## Sc$_{2}$HfZrN$_{2}$O$_{4}$ (space group C2, No. 5)
DD-RSH-CAM+SOC results
theoretical smallest direct gap: 4.605 eV

## rock salt ZrN, uniaxial strain ε = -1.2% along [001]
GGA-PBEsol results
resistivity from phonons at 300 K (in the basal plane): 11.43 μΩ cm
resistivity from phonons at 300 K (along c): 9.934 μΩ cm
electron-phonon coupling constant λ: 0.682
electrons' mean free path at 300 K: 6.214 nm
measured: unstrained ZrN (Fm-3m): electron–phonon coupling constant 0.67; unstrained ZrN (fcc, Fm-3m): resistivity 21 μΩ cm; unstrained ZrN (rock-salt, Fm-3m): resistivity 13.6 μΩ cm (bulk, approximate)

## Pb$_{2}$MgSe$_{3}$ (space group P$\bar{3}$m1, No. 164)
GGA-PBEsol results
bulk modulus: 57 GPa

## Rh2ZnIn (space group P4/mmm)
vdW-DF2 results
remark: without LO-TO splitting
top optical phonon: 171 cm-1

## Ba$_{2}$CoO$_{3}$ (space group Immm, No. 71)
HSE results
remark: doubtful
volume: 17 Å³/atom

## Mg3ZnO4 (space group Cmmm)
r²SCAN results
lattice constant a: 5.959 Å
lattice constant b: 8.430 Å
lattice constant c: 2.985 Å
density: 4.481 g/cm³
mean distance to the nearest neighbour: 2.096 Å

## PbFCl-type SrFI
HSE results
theoretical band gap: 5.5 eV

## isoferroplatinum (FePt$_{3}$), (001) biaxial strain, ε$_{∥}$ = +1.6%, ε$_{⊥}$ = 0
r²SCAN results
remark: not the ground state
net moment: 1.2 μB/atom
measured: unstrained Fe0.25Pt0.75 (alloy, Fm-3m): saturation moment per atom 0.94 μB (4.2 K, magnetization)

## ordered Sr$_{0.75}$Ba$_{0.25}$S (space group Pm$\bar{3}$m, No. 221)
HSE06+BSE results
refractive index at 589 nm with excitons: 2.380

## AgCu$_{2}$InSe$_{4}$ (space group I$\bar{4}$2m, No. 121), fixed AgCd$_{2}$InSe$_{4}$ cell
r2SCAN+SOC results
density of states within about 0.2 eV of the Fermi level: 0.903 states/eV per atom

## CaYPd4Mg2 (space group P-6m2)
GGA-PBEsol results
elastic constant C33: 113.2 GPa
elastic constant C44: 32.48 GPa
Poisson's ratio (Hill average): 0.322
longitudinal speed of sound in a polycrystal: 4.366 km/s
transverse speed of sound in a polycrystal: 2.235 km/s
elastic Debye temperature: 277.7 K

## kesterite Ag$_{2}$ZnSiS$_{4}$
PET-OMAD-S (machine-learned potential) results
elastic constant C44: 24.73 GPa
Poisson's ratio (Hill average): 0.367
longitudinal speed of sound in a polycrystal: 4.670 km/s
transverse speed of sound in a polycrystal: 2.139 km/s
elastic Debye temperature: 263.7 K

## two-layer pseudowollastonite (CaSiO3) (space group C2/c)
rigid-ion Morse (force field) results
volume: 13 Å³/atom
measured: volume 13.27 Å³/atom (diffraction)

## ordered In$_{0.5}$Al$_{0.5}$Se (space group C2/c, No. 15)
r2SCAN+rVV10 results
hole mass (harmonic mean over directions): 0.417 m_e

## CdHg$_{3}$S$_{3}$Se (space group R3m, No. 160)
GGA-PBEsol results
shear modulus (Hill average): 15.49 GPa
Young's modulus (Hill average): 42.67 GPa
elastic constant C11: 84.12 GPa
elastic constant C12: 47.30 GPa
elastic constant C13: 41.95 GPa
elastic constant C33: 90.25 GPa

## HfMo$_{2}$O$_{8}$ (space group P$\bar{3}$m1, No. 164), (0001) biaxial strain, ε$_{∥}$ = -3.6%, ε$_{⊥}$ = 0
GGA-PBEsol results
theoretical smallest direct gap: 3.353 eV

## Hf3VC4 (space group Pm-3m)
HSE results
remark: doubtful: it includes the strain energy of another functional's geometry
energy of formation: -0.8 eV/atom

## LaNbS$_{4}$ (space group C2/c, No. 15)
r²SCAN results
volume: 24 Å³/atom

## LiAu (space group P4/mmm, No. 123), superlattice period 3 + 3
AM05 results
density of states within about 0.4 eV of the Fermi level: 0.294 states/eV per atom

## Ti$_{3}$AlB (space group Pm$\bar{3}$m, No. 221)
HSE results
remark: without LO-TO splitting
top optical phonon: 739 cm-1

## SrBaCu$_{2}$As$_{2}$ (space group P$\bar{3}$m1, No. 164)
HSE results
energy of formation: -0.9 eV/atom

## LaZnSi (space group P-6m2), +3% biaxial strain in the (0001) plane
r²SCAN results
density of states within about 0.2 eV of the Fermi level: 0.632 states/eV per atom
mean Fermi velocity: 3.595 10⁵ m/s
energy relative to the unstrained cell: 22.92 meV/atom
mean in-plane stress, positive in tension: 5.178 GPa

## InAu$_{2}$AsS$_{4}$ (space group P1, No. 1), under 2 GPa pressure
HSE results
theoretical smallest direct gap: 1.568 eV

## CaAgZnSi2 (space group I-4m2)
MS2 results
remark: doubtful: it includes the strain energy of another functional's geometry
energy of formation: -0.2 eV/atom